DFT results

According to r²SCAN, Ta3NbRu2 [C2/m] has an atomic volume of 16.5 Å³ per atom. Measurements on PdSn3 (Cmce) find a volume of 22.45 Å³/atom (diffraction). According to SevenNet-0 (machine-learned potential), PdSn3 [Cmce] has an atomic volume of 23.8 Å³ per atom. At the LDA level, Sc3AuGa3Ge2 [P-62m] shows an atomic volume of 17.2 Å³ per atom. According to r²SCAN, SrCd6As2 [P4/mmm] (at 3 GPa) has an atomic volume of 22.2 Å³ per atom. At the PBEsol level, Sc2InAl2N5 [P-1] shows an atomic volume of 10.4 Å³ per atom. Measurements on PbVO3 (P4mm) find a volume of 13.45 Å³/atom (90 K, diffraction). At the r²SCAN level, PbVO3 [P21/m] (no spin) shows an atomic volume of 14.5 Å³ per atom. At the r²SCAN level, Ga4Al2PSb5 [R3] (-4.5% biaxial strain in the (10-10) plane) shows an atomic volume of 25.9 Å³ per atom. According to r²SCAN, CoIn2PbO6 [R3] has an atomic volume of 12.6 Å³ per atom.